Computed values

SrCa2SnSe4 (P2/m) by r2SCAN and r2SCAN+rVV10 → total (electronic + ionic) dielectric constant 27.2
LaYSb2O8 (I-4) by r²SCAN → largest squared electromechanical coupling factor for thickness-shear vibration 0.2 %, max. e31,f (clamped film) 0.18 C/m², maximum harvesting FOM (e_31,f)²/(ε_0ε_r) 0.18 GPa
SiSeS (C2/m), holes by r2SCAN + spin-orbit coupling → 600 K Seebeck coefficient when doped to 1e+18 carriers per cubic centimeter 702 μV K⁻¹, 600 K Seebeck coefficient when doped to 1e+19 carriers per cubic centimeter 503 μV K⁻¹, 600 K Seebeck coefficient when doped to 1e+20 carriers per cubic centimeter 306 μV K⁻¹, 600 K Seebeck coefficient when doped to 1e+21 carriers per cubic centimeter 121 μV K⁻¹
Sr2TaO3N (Cmcm), conduction electrons by HSE06 + spin-orbit coupling → 900 K Seebeck coefficient when doped to 1e+18 carriers per cubic centimeter -577 μV K⁻¹, 900 K Seebeck coefficient when doped to 1e+19 carriers per cubic centimeter -379 μV K⁻¹, 900 K Seebeck coefficient when doped to 1e+20 carriers per cubic centimeter -182 μV K⁻¹
TeO2 (tellurium dioxide) (C2/c) by r2SCAN+rVV10 (remark: without LO-TO splitting) → highest optical phonon frequency at Γ 699 cm-1; vs measured: TeO2 (alpha-TeO2 tetragonal, P41212): highest zone-centre phonon 784 cm⁻¹ (single crystal, polarized Raman)
A15 Ta3Sn by r²SCAN → ρ(300 K) 150.0 μΩ·cm
L12 TaIr3 (Pm-3m) by r²SCAN → ω_p 5.4 eV, rms Fermi velocity √⟨v_F²⟩ 0.78 ×10⁶ m/s, density of states at the Fermi level for both spins 0.27 per eV per atom, total e–ph coupling constant 0.21, transport EPC parameter 0.20, λ_tr-weighted median phonon energy 19 meV
CaZnAsF (P4/nmm) by HSE06 + spin-orbit coupling → thermopower S (undoped, T = 900 K) -233 μV K⁻¹
chalcopyrite silver aluminum telluride by r²SCAN → temperature derivative of the conduction band minimum energy at 300 K without thermal expansion -0.22 meV/K, zero-point renormalization of the conduction band minimum at fixed lattice parameters -23 meV, CB edge energy shift ΔE_c at 300 K excluding lattice expansion -77 meV
YTa3N6 (P21/m), electrons by HSE06 + spin-orbit coupling → 600 K Seebeck coefficient when doped to 1e+18 carriers per cubic centimeter -550 μV K⁻¹, 600 K Seebeck coefficient when doped to 1e+19 carriers per cubic centimeter -352 μV K⁻¹, 600 K Seebeck coefficient when doped to 1e+20 carriers per cubic centimeter -165 μV K⁻¹, 600 K Seebeck coefficient when doped to 1e+21 carriers per cubic centimeter -32 μV K⁻¹
BaSrMnTe3 (Cmcm) by r2SCAN+rVV10 and PBEsol+U → highest infrared-active longitudinal optical mode frequency 203 cm-1
Ho5Re2O12 (C2/m) by r²SCAN → E_form -3.23 eV/atom